DFT results

formula, symmetry, system, method, remark, result, experiment
B1 TiC, -, -, PET-OMAD-S (machine-learned potential), -, incompressibility 277 GPa, bulk modulus 240 GPa
Mg₂CuGe, F4̄3m, -, r2SCAN, -, formation energy from the elements 0.12 eV/atom, -
RuPt₂Ni, P4/mmm, "-3.6% uniaxial strain along [110], other dimensions held", PBE, -, lowest zone-center optical phonon frequency (negative if imaginary) 111.2 cm^-1, -
RuPtGeSi, P2₁, -, PBE, -, formation energy from the elements -0.38 eV/atom, -
PtNiGe₂, Pmn2₁, -, PET-OMat-S (machine-learned potential), -, mean atomic volume 15.5 Å^3/atom, -
KRbInLiCl₆, F4̄3m, -, PBEsol, -, formation energy from the elements -1.66 eV/atom, -
PtPdSnSi, Pmc2₁, -0.5% biaxial strain in the (010) plane, PBEsol, -, DOS near EF (about ±0.2 eV) 0.252 states/eV per atom; total energy per atom referenced to zero strain 0.484 meV per atom; mean in-plane stress σ∥ (positive = tensile) -0.926 GPa, -
NbAg, P4/nmm, -, r2SCAN, -, mean atomic volume 17.7 Å^3/atom, -
Pb₂CaFeO₄, Pmmm, -, PBEsol, -, mean atomic volume 15.3 Å^3/atom, -
Zn₂Cr₃MnO₈, C2/m, -, PBE+U, -, mean atomic volume 10.9 Å^3/atom, -
Al₂AsSb, P4̄m2, +1% uniaxial strain along [110], PBE, without LO-TO splitting, highest phonon wavenumber at q = 0 (without LO–TO splitting) 348 cm^-1, -
LaBiSc₂O₆, P4/mmm, on the lattice of LaYSc2O6, r2SCAN, -, calculated min. direct gap 2.405 eV, -
ZnCdGaSc₃O₈, R3m, -, PBEsol, -, calculated min. direct gap 2.683 eV, -
Ni₅Al₃, Cmmm, -, PBE, -, formation energy from the elements -0.58 eV/atom, -
GeSSe, P3m1, -, PBE+D3, -, incompressibility 35 GPa, -
cubic BaTiO₃, Pm3̄m, -, PW91, -, GH 107.3 GPa; aggregate Young's modulus Y (VRH) 264.8 GPa; elastic stiffness coefficient c11 286.0 GPa; elastic stiffness coefficient c12 106.4 GPa; elastic stiffness coefficient c44 120.8 GPa, "Young's modulus 120 GPa (cubic, ceramic, above Tc), C11 214 GPa (cubic), C12 140 GPa (cubic), C44 119 GPa (cubic); BaTiO3 (tetragonal, P4mm): shear modulus 67 GPa (293 K, polycrystal average from single-crystal data)"
Sc₂GaN₃, P3̄m1, -, PBEsol, -, mh* (harmonic average over directions) 0.643 m_0, -
MgTiS₃, P1, +0.75% shear strain between [100] and [010], r2SCAN, -, avg. NN distance rNN 2.371 Å; shortest Mg–X distance (X in the first shell) 2.456 Å; longest Mg bond length in the first coordination shell 2.658 Å, -
TaW, P2/m, +1% uniaxial strain along [100], r2SCAN+SOC, -, calculated bandgap 0.00 eV, -
Hg₂TeS, R3̄m, -, PET-OMat-S (machine-learned potential), -, GH 13.40 GPa; aggregate Young's modulus Y (VRH) 37.00 GPa; elastic stiffness coefficient c11 68.26 GPa; elastic stiffness coefficient c12 41.70 GPa; elastic stiffness coefficient c13 44.85 GPa; elastic stiffness coefficient c33 65.84 GPa, -
chalcopyrite CuGaSe2, I-42d, -, r2SCAN+D4, -, mean atomic volume 21.5 Å^3/atom, "volume 21.76 Å³/atom (293 K, diffraction)"
WMoTe₄, Pmma, -1% uniaxial strain along [001], rVV10, without LO-TO splitting, highest phonon wavenumber at q = 0 (without LO–TO splitting) 266 cm^-1, -
SmNi₂Ge, Pnma, -, PBE, -, lattice parameter along the a axis 7.267 Å; b 6.462 Å; c-axis lattice parameter 5.622 Å, -
alpha-LiAlO₂, -, +1% uniaxial strain along [0001], PBEsol+D3(BJ), -, mean atomic volume 8.0 Å^3/atom, "unstrained LiAlO2 (P41212): volume 10.43 Å³/atom (345 K, diffraction)"